{"formula": "chalcopyrite SnMgP2", "case": "pair: Mg Sn", "xc": "PET-MAD, in a cluster expansion on structures that the potential relaxed and DFT didn't", "critical temperature for disordering predicted by a machine-learned interatomic potential's cluster expansion [K]": 1430, "complete disordering temperature (MLIP-based cluster expansion) [K]": 1480, "antisite concentration at 1000 K from a cluster expansion fitted to a machine-learned potential [%]": 0.1, "E_ord (MLIP-CE) [meV per atom]": 78}
{"formula": "Sr3GeBr2", "sg": "Immm, No. 71", "xc": "derived from AMSET without the carriers' screening of phonons (r2SCAN's bands fitted to HSE06's, with spin-orbit coupling), and from the phonons' Boltzmann equation (r2SCAN)", "p-type zT_max at 600 K with κ_lat extrapolated from 300 K": 0.332}
{"formula": "A15 V3Ir", "sg": "Pm-3n", "case": "(111) surface", "xc": "r²SCAN", "E_vac − EF [eV]": 4.05}
{"formula": "Mg3Hg2Se5", "sg": "I-4m2", "xc": "DD-RSH-CAM with spin-orbit coupling", "computed electronic band gap [eV]": 1.89}
{"formula": "Cu3Ba2O5", "sg": "Cmmm, No. 65", "xc": "r2SCAN+U", "bulk modulus B [GPa]": 105}
{"formula": "VGaF6", "sg": "R-3, No. 148", "xc": "r2SCAN+rVV10", "volume [Å³ per atom]": 11.6}
{"formula": "wurtzite-derived Zn2SbN3", "sg": "Cmc21, No. 36", "xc": "HSE", "largest principal value of the lattice thermal conductivity tensor at 300 K (HSE06, phonon BTE) [W/m·K]": 41.54}
{"formula": "Mg3Se2S", "sg": "P-3m1, No. 164", "xc": "HSEsol", "volume [Å³ per atom]": 19.1}
{"formula": "Cu2LaSb2", "sg": "P4/nmm, No. 129", "xc": "r2SCAN+rVV10", "volume [Å³ per atom]": 21.6}
{"formula": "BaLu2O4", "sg": "Cmcm", "xc": "PBE0", "static relative permittivity": 18.8}
{"formula": "CrSeCl", "sg": "Pmmn", "xc": "r2SCAN+rVV10", "remark": "the magnetic order is undecided", "magnetic moment per atom [Bohr magnetons per atom]": 1.00}
{"formula": "delta-ULu6O12", "xc": "r²SCAN", "shear modulus [GPa]": 63, "elastic modulus (E) [GPa]": 166}
{"formula": "Ga9Hf2Y", "sg": "P4/mmm, No. 123", "xc": "r²SCAN", "bulk modulus B [GPa]": 94}
{"formula": "Zn2Y3Pr", "sg": "P21/m, No. 11", "xc": "r²SCAN", "ΔEf [eV per atom]": -0.24}
{"formula": "ReLi5O5", "sg": "C2/m, No. 12", "xc": "r2SCAN+DMFT at 600 K with no U on the anions, paramagnetic, from the conductivity under 0.5 eV", "remark": "as a metal, which may be false", "effective plasma frequency ωp from the DMFT optical spectral weight below 0.5 eV [eV]": 2.61}
{"formula": "GaPtGe", "sg": "Pnma, No. 62", "xc": "r²SCAN", "mean interband contribution to Im ε between 800 and 2500 nm": 48.8, "spectrally averaged (700–1350 nm) volume-normalised absorption of a small nanosphere in water [μm² per μm³]": 3.5, "spectrally averaged (400–700 nm) volume-normalised absorption of a small nanosphere in water [μm² per μm³]": 14.2}
{"formula": "ordered Cd0.25Zn0.75Te", "sg": "P-43m, No. 215", "xc": "r2SCAN+rVV10", "ΔEf [eV per atom]": -0.52}
{"formula": "ScY3S6", "sg": "P21/m, No. 11", "case": "(10-3) slab", "xc": "r2SCAN+rVV10", "specific surface energy [J/m^2]": 0.86}
{"formula": "InPt5P", "sg": "P4/mmm, No. 123", "case": "(111) slab", "xc": "r²SCAN", "specific surface energy [J/m^2]": 1.49}
{"formula": "Bi2Sb2Se3", "sg": "R-3m", "xc": "r2SCAN+D4", "volume [Å³ per atom]": 30.1}
{"formula": "MgRb2Te2", "sg": "Ibam, No. 72", "xc": "r2SCAN+rVV10", "volume [Å³ per atom]": 40.3}
{"formula": "Lu2SiO5", "sg": "P21/c, No. 14", "case": "(20-1) slab", "xc": "r²SCAN", "specific surface energy [J/m^2]": 1.02}
{"formula": "Cr3AlMg2S8", "sg": "R-3m, No. 166", "xc": "Boltzmann equation in r2SCAN", "wave-like tunneling fraction of the lattice thermal conductivity at 300 K from the Boltzmann transport equation with r2SCAN [%]": 1.62, "mean fractional phonon linewidth at T = 300 K from r²SCAN Boltzmann transport calculations [%]": 0.57}
{"formula": "B3 MgTe", "measured": "band gap = 3.5 eV (quoted in the Experimental column of Table 1)", "xc": "HSE", "computed electronic band gap [eV]": 3.33}
{"formula": "HfNiF6", "sg": "Fm-3m, No. 225", "case": "(01-12) slab", "xc": "r²SCAN", "specific surface energy [J/m^2]": 0.47}
{"formula": "Ta2Se", "sg": "P4/nmm, No. 129", "xc": "r²SCAN", "spin polarization of the current (negative for minority spin) [%]": 0.00, "minimum plasma energy ħω_p over all directions [eV]": 2.19, "largest principal plasma frequency [eV]": 2.99, "ρλ product [10⁻¹⁶ Ω m²]": 21.2, "ρ0λ along the optimal transport axis [10⁻¹⁶ Ω m²]": 18.5, "product of bulk resistivity and mean free path along the least favourable axis [10⁻¹⁶ Ω m²]": 30.1}
{"formula": "SiPN3", "sg": "P21, No. 4", "xc": "r²SCAN", "density [g/cm3]": 3.00, "formation energy with respect to competing phases [meV per atom]": 10, "cohesive energy [eV per atom]": 5.29}
{"formula": "BaGdSb", "sg": "I4/mmm", "xc": "r²SCAN", "shear modulus [GPa]": 18, "elastic modulus (E) [GPa]": 46}
{"formula": "In2La5", "sg": "Ibam, No. 72", "xc": "r2SCAN+rVV10", "ratio of the second-largest to the largest principal plasma energy": 0.65, "solar absorptivity of a planar surface [%]": 36, "visible light transmittance of a film 10 nm thick [%]": 22, "negative of the ratio of the real to the imaginary part of the permittivity at 1550 nm": 0.14, "reflectance R at λ = 1550 nm [%]": 71, "reflectance difference between polarizations at 1550 nm [points]": 6}
{"formula": "delafossite AgLuO2", "xc": "r2SCANh", "static relative permittivity": 9.8}
{"formula": "PdNb2O6", "sg": "C2/c", "case": "(100) surface", "xc": "r2SCAN+U", "specific surface energy [J/m^2]": 0.43}
{"formula": "Hf3Lu4O12", "sg": "P-1, No. 2", "case": "temperature: 300, mass of: Lu, mass: 45.0", "xc": "Boltzmann equation in the hybrid HSE06, with Lu's mass set to 45", "coherence fraction κC/κL at 300 K (HSE06 phonon BTE, one element's mass changed) [%]": 26.63, "proportion of heat-carrying phonon scattering due to 4-phonon interactions at 300 K (Peierls-Boltzmann equation, HSE06 hybrid functional, one element assigned a different mass) [%]": 14.6, "MFP above which phonons carry half of the heat at 300 K (HSE06 Boltzmann transport, mass of one element altered) [nm]": 32.6, "a-axis phonon thermal conductivity κph at T = 300 K from HSE06 Boltzmann transport with one element's mass artificially changed [W/m·K]": 2.89, "BTE-calculated LTC along the b axis at 300 K using the HSE06 hybrid functional with one element assigned a different mass [W/m·K]": 2.55, "κ_lat,c (300 K, BTE, HSE06, mass substitution on one element) [W/m·K]": 2.17}